Simulation summary

Formula	Space group	Case	Theory	Volume [Å³/atom]	measured
Hf4CoNi3Si4	Pmm2	-	GGA-PBEsol	16.0	-
cubic IrAl	P213	-	GGA-PBEsol	13.9	-
monoclinic C5H4N2O2	P21/m	-3% axial strain in the [010] direction	HSE06+D3	9.6	unstrained C5H4N2O2 (P21/m): volume 10.17 Å³/atom (293 K, diffraction)
trigonal Ce2AgAuSi2	P3m1	-4.5% axial strain in the [1-100] direction	GGA-PBEsol	21.0	-
tetragonal Al3N2As	I-4m2	biaxial ε∥ = -1.5%, (001) plane	GGA-PBEsol	13.6	-
orthorhombic WRu	Pmma	-	PET-OMat-S (machine-learned potential)	15.0	-
triclinic ZnGa2SeTe3	P1	P1 configuration, 42% heteroatomic pairs	r²SCAN	29.1	-
trigonal ordered Zr0.5Ti0.5N	P3m1	-	r²SCAN	10.8	-